| Formula | Symmetry | Theory | Remark | Result | measured |
|---|---|---|---|---|---|
| orthorhombic strontium rhodium silicide (SrRhSi) | #62 | r²SCAN | - | density 6.11 g/cm³; energy above competing phases 197 meV/atom; cohesive energy 4.62 eV/atom; states at Fermi level 0.48 per eV per atom | - |
| monoclinic Cs₂UO₂Br₄ (cesium uranyl bromide) | #12 | r²SCAN | - | magnetic moment 0.00 μB/atom | - |
| rhombohedral sodium platinum selenide (NaPt₂Se₃) | #166 | r²SCAN+rVV10 | - | volume 22.5 Å³/atom | - |
| orthorhombic Li₂B₂O₅ | #18 | r²SCAN+rVV10 | - | formation energy -2.08 eV/atom | - |
| orthorhombic Ag₂ZnI₄ (silver tetraiodozincate) | #31 | r²SCAN+rVV10 | - | volume 34.8 Å³/atom | - |
| HgIBr | I212121 | HSE | - | calculated least direct gap 2.49 eV | HgIBr (alloy, Cmc21): band gap 2.7 eV (approximate absorption edge from UV-vis diffuse reflectance) |
| Nb2O5 | Fmm2 | r²SCAN | - | density 4.43 g/cm³; energy above competing phases 20 meV/atom; cohesive energy 6.74 eV/atom | Nb2O5 (phase not stated): density 4.55 g/cm³, cohesive energy 6.85 eV per atom (atomization enthalpy at 298 K, from measured heats, thermochemical cycle) |
| tetragonal Pa-Au-Al compound PaAu₂Al₂ | #139 | GGA-PBEsol | - | density 11.72 g/cm³; states at Fermi level 0.61 per eV per atom | - |
| tetragonal Na-Ra-Pt compound Na₃Ra₅Pt | #107 | PBEsol with the coupling to phonons | - | Sommerfeld coefficient γ 12.96 mJ/(mol K²) | - |
| trigonal KAsP₂O₈ | #147 | r²SCAN | - | magnetic moment 0.00 μB/atom | - |
| tetragonal Li-Pt-Hg compound LiPt₂Hg | #123 | r²SCAN | - | resistivity at 300 K of a square wire 8 nm wide in r2SCAN 18.2 μΩ cm | - |
| tetragonal rubidium indium telluride (RbInTe₂) | #140 | r²SCAN+rVV10 | without LO-TO splitting | highest zone-center phonon 188 cm-1 | - |
| orthorhombic GaGeP | #31 | r²SCAN | - | formation energy -0.33 eV/atom | - |
| rhombohedral LiCdSb₃O₆ | #146 | r²SCAN | - | volume 16.8 Å³/atom | - |
| orthorhombic potassium platinum arsenide (K₂PtAs₂) | #63 | HSE | - | calculated least direct gap 0.86 eV | - |
| tetragonal Ac-Rh-In compound AcRhIn₅ | #123 | r²SCAN | - | formation energy -0.51 eV/atom | - |
| hexagonal indium tantalum sulfide (InTaS₂) | #187 | GGA-PBEsol | - | coherence length without defects 1378 nm; product of λ and the phonons' mean square energy 176 meV²; London penetration depth without defects 68 nm; logarithmic mean energy of the phonons that couple 10.6 meV | - |
| orthorhombic Sr-Ni-In-Sn compound SrNiInSn₃ | #63 | r²SCAN | - | density 7.04 g/cm³; cohesive energy 3.44 eV/atom; states at Fermi level 0.403 per eV per atom | - |
| tetragonal Ni-Pd-Zn compound NiPdZn₂ | #139 | GGA-PBEsol | - | formation energy -0.40 eV/atom | - |
| rhombohedral KTa(BO₃)₂ | #148 | DD-r²SCANH with spin-orbit coupling | - | excess of the least direct gap over the band gap by DD-r2SCANH 0.00 eV | - |
| Ti₂ZnC MAX phase | - | phonons alone in r²SCAN, at 300 K | - | mean free path of electrons at 300 K in r2SCAN 5.0 nm | - |
| CdSc₂S₄ thiospinel | - | r²SCAN | - | change of the mean refractive index with pressure 5.63 10⁻³ per GPa; largest stress-optic coefficient 10.44 per TPa; largest acousto-optic figure of merit for longitudinal sound 2.65 10⁻¹⁵ s³/kg; largest Brillouin figure n⁷p²/ρv 229.8 10⁻⁹ m² s/kg | - |
| trigonal La₂GeBr₂ | #164 | r²SCAN+D4 | - | volume 33.9 Å³/atom | - |
| hexagonal tin molybdenum selenide (Sn₇Mo₃Se₆) | #187 | r²SCAN+rVV10 | - | magnetic moment 0.00 μB/atom | - |
| Sc₂SnC MAX phase | - | r²SCAN, for the best-conducting or the mean polarisation | - | photon energy at which transitions between bands give an ε2 of 1 for the best-conducting or the mean polarisation 0.56 eV; energy of the lowest plasmon for the best-conducting or the mean polarisation 13.99 eV | - |
| hexagonal Zr₃SiC₂ | #194 | r²SCAN | - | phonon-limited resistivity at 300 K along the best direction in r2SCAN 30.24 μΩ cm; ratio of the highest to the lowest resistivity by direction in r2SCAN 1.18; phonon-limited resistivity at 77 K by Ziman's formula in r2SCAN 5.36 μΩ cm; rise of the phonon-limited resistivity with temperature at 300 K 0.38 % per K; Drude lifetime of the electrons at 300 K in r2SCAN 7.4 fs; plasma energy in r2SCAN 4.55 eV | - |
| orthorhombic potassium barium germanide (KBa₃Ge₄) | #25 | r²SCAN | - | magnetic moment 0.00 μB/atom | - |
| trigonal V₅BeB₃P₃ | #156 | r²SCAN | - | phonon-limited resistivity at 300 K along the best direction in r2SCAN 24.32 μΩ cm; ratio of the highest to the lowest resistivity by direction in r2SCAN 1.21; phonon-limited resistivity at 77 K by Ziman's formula in r2SCAN 1.39 μΩ cm; rise of the phonon-limited resistivity with temperature at 300 K 0.454 % per K; Drude lifetime of the electrons at 300 K in r2SCAN 24.4 fs; plasma energy in r2SCAN 2.79 eV | - |
| Sr2TiTaO5S | P4mm | r²SCAN | - | density 5.92 g/cm³; cohesive energy 6.40 eV/atom; states at Fermi level 0.16 per eV per atom | - |
| LiBa2(BO3)F2 | Pmc21 | r²SCAN | - | volume 13.8 Å³/atom | - |
| cubic rubidium barium aluminum fluoride (RbBaAlF₆) | #216 | r²SCAN | - | density 4.44 g/cm³; energy above competing phases 8 meV/atom; cohesive energy 5.14 eV/atom | - |
| rhombohedral niobium molybdenum tin silicide (Nb₃Mo₃SnSi) | #146 | r²SCAN+rVV10 | - | formation energy -0.29 eV/atom | - |